## TlHoS2 (R-3m)
full matrix elements in PBEsol, on HSE06's bands results
electron mobility calculated with full electron–phonon matrix elements: 17 cm² V⁻¹ s⁻¹

## NaAg3Sc4S8 (R3m)
HSE06 results
theoretical bandgap: 1.7 eV

## PdSeS (P212121)
an optimally tuned hybrid with spin-orbit coupling results
theoretical bandgap: 0.6 eV
lab value: PdSeS (alloy, Pbca): band gap = 0.65 eV

## In3SnO6 (R-3)
r2SCAN results
minimum over directions of the r2SCAN phonon-limited resistivity ρ at 300 K: 16.75 μΩ cm

## Bi14O14(TeO3)4Te3 (Fmm2), gap: G0W0, wavelength: 248, period: 100, width: 30, height: 150
r2SCAN+rVV10 with the gap of G0W0@r2SCAN, with independent particles results
refractive index n of the film at 248 nm: 2.83
k_film(248 nm): 1.67

## CsCuO (I4/mmm), temperature: 300
HSE06 results
κ_ph at 300 K along the most thermally conductive direction, from the BTE at the HSE06 level: 0.87 W m⁻¹ K⁻¹
HSE06-BTE average κ_lat at 300 K with no isotope scattering: 0.84 W m⁻¹ K⁻¹
four-phonon scattering fraction for heat-carrying phonons at 300 K (BTE, HSE06): 17.1 %
MFP below which phonons contribute 50% of κ_lat at 300 K (HSE06, BTE): 9.1 nm
BTE-calculated a-axis lattice thermal conductivity κ_L at T = 300 K at the HSE06 level: 0.82 W m⁻¹ K⁻¹
lattice thermal conductivity along the b axis at 300 K from the Boltzmann transport equation with HSE06: 0.82 W m⁻¹ K⁻¹

## ZnGa12As2Te13 (Cm)
r2SCAN+rVV10 results
shear modulus: 21 GPa
Young's modulus of elasticity: 52 GPa

## Pt5Al2O4 (R-3m), (0001) surface
r2SCAN results
electron work function: 4.6 eV

## AgSbTe3 (R-3m)
r2SCAN+D4 results
net magnetization: 0.0 Bohr magnetons per atom

## RbHf6(CN2)2F21 (C2/m)
r2SCANh results
net magnetization: 0.0 Bohr magnetons per atom

## ordered Hf0.5Zr0.5 (P-6m2)
r2SCAN results
theoretical density: 9.77 g cm⁻³
energy relative to competing phases: 31 meV atom⁻¹
E_coh: 6.02 eV per atom
DOS at E_F: 0.68 per eV per atom

## PrScO3 (Pnma)
r2SCAN results
enthalpy of formation: -3.8 eV per atom

## SrCu3Ge4O12 (Im-3)
r2SCAN+U results
net magnetization: 0.1 Bohr magnetons per atom

## PtSnS4 (P2/c)
TASK results
theoretical offset of the lowest direct gap above the band gap from the TASK meta-GGA: 0.02 eV

## FeTi2NbO8 (C2/m)
PBEsol+U, on the structure from r2SCAN+U results
ε_inf: 7.77

## Fe4RuSi5 (R-3m), (11-20) surface, no spin
PBEsol results
surface energy per unit area: 2.0 J m-2

## BiRhTe (P213)
r2SCAN results
theoretical density: 10.31 g cm⁻³
energy relative to competing phases: -73 meV atom⁻¹
E_coh: 3.75 eV per atom
lab value: BiRhTe (pyrite type): density = 10.61 g/cm³ (298 K, X-ray density)

## CdAu2SnS4 (C2/m)
r2SCAN results
shear modulus: 14 GPa
Young's modulus of elasticity: 39 GPa

## HfI2 (P63/mmc)
HSE06+D3 results
theoretical bandgap: 0.7 eV

## Fe2Ni (Immm)
r2SCAN results
shear modulus: 75 GPa
Young's modulus of elasticity: 198 GPa

## Ba3Nb5O14N (Pc), gap: own, wavelength: 589, thickness: 500
r2SCAN with independent particles and r2SCANh's gap results
difference in optical absorption threshold between polarizations: 0.85 eV
abs. coeff. (589 nm): 0.00 per μm
theoretical maximum solar cell efficiency for a film 500 nm thick: 7.4 %
high-frequency dielectric constant ε_∞ in the independent-particle approximation: 4.99

## MnGa2SnN4 (I-42m)
HSE06 results
largest atomic magnetic moment: 3.99 Bohr magnetons
magnetization: 0.00 T
min(E_non-FM) − E_FM: -10 meV per magnetic atom

## Ge2SbTe4 (R-3m)
rev-vdW-DF2 results
volume per atom: 29 Å³/atom

## MoBS (P-3m1)
r2SCAN results
enthalpy of formation: -0.6 eV per atom

## Ag2BiNi2V2O8(AsO4) (C2/c)
r2SCAN+U results
theoretical bandgap: 2.3 eV

## Pt2HfS4 (I41/a)
Meep, on r2SCAN+rVV10 with the gap of HSE06 results
polarization extinction ratio (PER) of the wire grid at 248 nm: 44.9 dB
transmission of the wire grid at 248 nm: 35 %

## Pd3Zn2 (Cmmm)
r2SCAN results
theoretical density: 10.53 g cm⁻³
energy relative to competing phases: 27 meV atom⁻¹
E_coh: 3.55 eV per atom
DOS at E_F: 0.26 per eV per atom

## HfZrRuPtSb2(010) surface (Pmm2)
r2SCAN results
surface energy per unit area: 1.8 J m-2

## Ba3SrSc2Ta2O12 (Pn-3m), (310) surface
r2SCAN results
surface energy per unit area: 1.4 J m-2

## SnP2S6 (R3)
r2SCAN+rVV10 results
volume per atom: 23 Å³/atom

## Cs4K3GaAs2 (C2/m)
r2SCAN results
B_0: 5 GPa

## tetragonal BaTiO3 (P4mm)
r2SCAN+rVV10 results
theoretical density: 6.05 g cm⁻³
energy relative to competing phases: -47 meV atom⁻¹
E_coh: 6.63 eV per atom
lab value: density = 6.017 g/cm³ (theoretical (fully dense) density)